r2SCAN run on magnesium lutetium niobium oxide Mg2LuNbO6 (space group No. 146) finished: density = 5.997 g/cm³, mean distance to the nearest neighbour = 2.001 Å, lattice constant a = 5.275 Å, lattice constant c = 14.22 Å, mean distance from the Lu site to its 6 nearest neighbours = 2.224 Å
r2SCAN run on Li2TlI3 (space group P-4m2), at 3 GPa finished: lattice constant a = 4.176 Å, lattice constant c = 10.48 Å, density = 5.440 g/cm³, mean distance to the nearest neighbour = 2.798 Å, shortest distance from I to its first shell of neighbours = 2.634 Å, longest distance from I to its first shell of neighbours = 2.663 Å
r2SCAN run on lithium barium antimonide LiBaSb (space group No. 194) finished: lattice constant a = 4.923 Å, lattice constant c = 9.187 Å, density = 4.583 g/cm³, mean distance to the nearest neighbour = 3.113 Å [experimental value: a = 4.898, c = 9.014 Å (293 K, diffraction)]
BEEF-vdW run on Mg2Be3S2Se3 (space group No. 160) finished: mean electron effective mass = 0.41 electron masses